Calculated properties

HISS gives a sheet of SnZnSeTe a computed max. energy gap near E<sub>F</sub> of 2.119 eV and a computed HOMO-LUMO gap of 2.119 eV.
AM05 gives Al<sub>4</sub>PAsSb<sub>2</sub> (space group Pmm2) a computed max. energy gap near E<sub>F</sub> of 0.657 eV and a computed HOMO-LUMO gap of 0.657 eV.
HSEsol predicts that BiSb<sub>3</sub>S<sub>6</sub> (space group P2<sub>1</sub>/m) has a computed max. energy gap near E<sub>F</sub> of 1.329 eV, a computed HOMO-LUMO gap of 1.329 eV, a shear modulus (VRH average) of 18.34 GPa, a Young's modulus E in the Hill approximation of 46.16 GPa and a Poisson's ratio (Voigt–Reuss–Hill average) of 0.258.
HSE06 predicts that a neutral Mn vacancy in Ba3Mn2WO9 (space group P-3m1) (30-atom cell) (remark: doubtful) has a computed max. energy gap near E<sub>F</sub> of 0.897 eV.
PBEsol+D3(BJ) gives KHgC<sub>3</sub>N<sub>3</sub>S<sub>3</sub> (space group P2<sub>1</sub>/m) a computed max. energy gap near E<sub>F</sub> of 1.968 eV and a computed HOMO-LUMO gap of 1.968 eV.
r2SCAN predicts that a neutral Ca antisite on the Fe site (Ca<sub>Fe</sub>) in Ba<sub>3</sub>CaFe<sub>2</sub>O<sub>9</sub> (space group P-3m1) (supercell of 30 atoms) (remark: doubtful: the moment doesn't fit the electron count, so bands are partly filled on this k-mesh) has a computed max. energy gap near E<sub>F</sub> of 0.321 eV and a computed HOMO-LUMO gap of 0.000 eV.
HSE12s predicts that Si substituting for O in pyrite-type SnO2 (space group Pa-3) (12.5% Si) has a computed max. energy gap near E<sub>F</sub> of 1.430 eV and a computed HOMO-LUMO gap of 0.787 eV. When SnO2 (P42/mnm) is measured, the band gap is 3.5 eV (n-type electrode).
GW (G₀W₀@r2SCAN) gives two-layer pseudowollastonite (CaSiO3) (space group C2/c) a computed max. energy gap near E<sub>F</sub> of 7.277 eV and a computed HOMO-LUMO gap of 7.277 eV.
LDA predicts that a neutral missing O atom (V<sub>O</sub>) (site 3 of 9) in Al<sub>2</sub>O<sub>3</sub> (space group Pm) (supercell of 30 atoms) has a computed max. energy gap near E<sub>F</sub> of 2.803 eV and a computed HOMO-LUMO gap of 2.803 eV. As measured, undoped Al2O3 (hR10, R-3c) has a band gap of 8.7 eV (ceramic, >99% purity).
r2SCAN gives a neutral Mg vacancy (site 1 of 3) in Mg5Ni3O8 (space group R-3m) (32-atom cell) a computed max. energy gap near E<sub>F</sub> of 0.749 eV and a computed HOMO-LUMO gap of 0.000 eV.
HSE06 gives S-site P (P<sub>S</sub>) (next to 1 Cd and 3 Mg) in Mg<sub>2</sub>Cd<sub>3</sub>S<sub>3</sub>Se<sub>2</sub> (space group Cm) (1 of 9 replaced) a computed max. energy gap near E<sub>F</sub> of 1.042 eV, a computed HOMO-LUMO gap of 0.828 eV, a total spin moment m<sub>s</sub> of the cell of 1 Bohr magnetons and a largest local magnetic moment (spin contribution) of 0.469 Bohr magnetons.
r2SCAN+rVV10 gives O-site S (S<sub>O</sub>) (next to 2 Ni and 1 Te) in NiTeO<sub>4</sub> (space group P2<sub>1</sub>/c) (1 of 24 replaced) a computed max. energy gap near E<sub>F</sub> of 0.495 eV and a computed HOMO-LUMO gap of 0.495 eV.
HISS predicts that a neutral Te antisite on the Cr site (Te<sub>Cr</sub>) in CsCrTe<sub>2</sub> (space group R3m) (supercell of 28 atoms) has a computed max. energy gap near E<sub>F</sub> of 0.896 eV, a computed HOMO-LUMO gap of 0.000 eV, a total spin moment m<sub>s</sub> of the cell of 19 Bohr magnetons and a largest local magnetic moment (spin contribution) of 3.665 Bohr magnetons.
HISS gives a neutral P-on-Ga antisite (site 5 of 8) in Ga8P3As5 (space group R3m) (48-atom cell) a computed max. energy gap near E<sub>F</sub> of 0.695 eV and a computed HOMO-LUMO gap of 0.695 eV.
TM predicts that Cu<sub>3</sub>VS<sub>2</sub>Te<sub>2</sub> (space group Cmm2) has a computed max. energy gap near E<sub>F</sub> of 0.612 eV and a computed HOMO-LUMO gap of 0.612 eV.
HSE06 gives LaVO<sub>3</sub> (space group Pnma) (remark: not the ground state) a computed max. energy gap near E<sub>F</sub> of 2.423 eV, a computed HOMO-LUMO gap of 2.423 eV and a largest local magnetic moment (spin contribution) of 1.624 Bohr magnetons. Measurements on it find an optical gap of 1.0 eV (perovskite, approximate value) and an ordered moment of 1.3 μB (distorted perovskite, for V, neutron scattering).
GW (G₀W₀@HSE06) gives Ti<sub>2</sub>SnO<sub>6</sub> (space group P-31m) a computed max. energy gap near E<sub>F</sub> of 3.855 eV and a computed HOMO-LUMO gap of 3.855 eV.
MN15 gives Ta-site Bi (Bi<sub>Ta</sub>) in wolframite-type ScTaO<sub>4</sub> (1 of 4 replaced) a computed max. energy gap near E<sub>F</sub> of 5.851 eV and a computed HOMO-LUMO gap of 5.851 eV.
PBEsol gives a neutral S antisite on the Bi site (S<sub>Bi</sub>) in SrBiBS<sub>4</sub> (space group P-1) (supercell of 28 atoms) a computed max. energy gap near E<sub>F</sub> of 0.940 eV and a computed HOMO-LUMO gap of 0.128 eV.
r2SCAN0 gives GaNbO<sub>4</sub> (space group C2/m) a computed max. energy gap near E<sub>F</sub> of 6.340 eV and a computed HOMO-LUMO gap of 6.340 eV.
B3LYP predicts that Ca<sub>2</sub>GeS<sub>4</sub> (space group Ama2) has a computed max. energy gap near E<sub>F</sub> of 3.998 eV and a computed HOMO-LUMO gap of 3.998 eV.
r2SCAN+D3(BJ) predicts that Zn-site Cd (Cd<sub>Zn</sub>) in wolframite-type ZnWO<sub>4</sub> (1 of 4 replaced) has a computed max. energy gap near E<sub>F</sub> of 3.352 eV and a computed HOMO-LUMO gap of 3.352 eV.
BEEF-vdW predicts that Bi-site Ti (Ti<sub>Bi</sub>) in BaCuBiTe<sub>3</sub> (space group P-1) (1 of 6 replaced) has a computed max. energy gap near E<sub>F</sub> of 0.303 eV and a computed HOMO-LUMO gap of 0.303 eV.
HSE06 gives a neutral Ge vacancy (site 4 of 8) in Ge8S3Se4Te (space group Pm) (32-atom cell) a computed max. energy gap near E<sub>F</sub> of 0.649 eV and a computed HOMO-LUMO gap of 0.582 eV.